DFT results

SevenNet-0 (machine-learned potential) predicts that Nb2CIn MAX phase in P63/mmc (remark: without LO-TO splitting) has a highest zone-center phonon frequency of 586 cm⁻¹. Measurements on unstrained TaP (I41md) find a highest zone-centre phonon of 411 cm⁻¹ (single crystal, Raman at room temperature). vdW-DF-C09 predicts that tantalum phosphide in P-6m2 (cell parameters taken from MoP) (remark: without LO-TO splitting) has a highest zone-center phonon frequency of 420 cm⁻¹. PET-OMAD-S (machine-learned potential) gives SnCdTe2 in P4/mmm (remark: without LO-TO splitting) a highest zone-center phonon frequency of 112 cm⁻¹. LDA gives In2PSb in P-4m2 (remark: without LO-TO splitting) a highest zone-center phonon frequency of 287 cm⁻¹. In the lab, NaNO3 (R-3c) shows a highest zone-centre phonon of 1384 cm⁻¹ (powder, film, micro-Raman). LDA gives nitratine (sodium nitrate) in R-3c (P = 2 GPa) (remark: without LO-TO splitting) a highest zone-center phonon frequency of 1450 cm⁻¹. PBE gives Mg4ZnO5 in R-3m (remark: without LO-TO splitting) a highest zone-center phonon frequency of 646 cm⁻¹. PBEsol gives InGaAlP3 in P3m1 (remark: without LO-TO splitting) a highest zone-center phonon frequency of 430 cm⁻¹. r2SCAN+rVV10 gives PdSeS in P21/c (uniaxial [001] strain of -0.5%) (remark: without LO-TO splitting) a highest zone-center phonon frequency of 445 cm⁻¹. PBEsol predicts that calcium phosphide in P-3m1 (remark: without LO-TO splitting) has a highest zone-center phonon frequency of 275 cm⁻¹. PBEsol predicts that a 2D form of indium monoselenide (remark: without LO-TO splitting) has a highest zone-center phonon frequency of 228 cm⁻¹. Experiment gives TiO2 (rutile, P42/mnm) a highest zone-centre phonon of 826 cm⁻¹ (Raman-active B2g mode). PBE gives TiO2 in P3221 (remark: without LO-TO splitting) a highest zone-center phonon frequency of 953 cm⁻¹. LDA+U gives Cd2MgWO6 in I4/m (remark: without LO-TO splitting) a highest zone-center phonon frequency of 883 cm⁻¹. PBEsol predicts that In2AlSb2As in P3m1 ((0001) biaxial strain, ε = -1.2%) (remark: without LO-TO splitting) has a highest zone-center phonon frequency of 347 cm⁻¹. SevenNet-l3i5 (machine-learned potential) gives CsCl-type ScRu (uniaxial [110] strain of +3%, laterally clamped) (remark: without LO-TO splitting) a highest zone-center phonon frequency of 180 cm⁻¹. GFN1-xTB (tight binding) gives ScTi3C4 in Cmmm (remark: without LO-TO splitting) a highest zone-center phonon frequency of 596 cm⁻¹. rVV10 gives WMoTe4 in Pmmn (uniaxial [001] strain of +1.5%, laterally clamped) (remark: without LO-TO splitting) a highest zone-center phonon frequency of 263 cm⁻¹. PBEsol gives Hg2SeTe in R3m (remark: without LO-TO splitting) a highest zone-center phonon frequency of 160 cm⁻¹. MACE-MPA-0 (machine-learned potential) predicts that SiWO5 in I4mm (remark: without LO-TO splitting) has a highest zone-center phonon frequency of 1000 cm⁻¹. PBEsol predicts that Sr4GeBr4 in P-43m (remark: without LO-TO splitting) has a highest zone-center phonon frequency of 155 cm⁻¹. PET-OMat-S (machine-learned potential) predicts that α-CsPbI3 in Pm-3m (at 1 GPa) (remark: without LO-TO splitting) has a highest zone-center phonon frequency of 84 cm⁻¹. PBE gives MgLi2Sn in Fm-3m (remark: without LO-TO splitting) a highest zone-center phonon frequency of 330 cm⁻¹. When K3NaCr2O8 (P-3m1) at ambient pressure is measured, the highest zone-centre phonon is 943.5 cm⁻¹ (powder, 297 K, infrared absorption). PET-OMAD-S (machine-learned potential) predicts that trigonal K3NaCr2O8 (P = 3 GPa) (remark: without LO-TO splitting) has a highest zone-center phonon frequency of 987 cm⁻¹. r2SCAN predicts that monoclinic sodium hydroxide ((001) biaxial strain, ε = +2%) (remark: without LO-TO splitting) has a highest zone-center phonon frequency of 3803 cm⁻¹. PBE predicts that HfSnO4 in Cmmm (uniaxial [100] strain of +3%) (remark: without LO-TO splitting) has a highest zone-center phonon frequency of 717 cm⁻¹.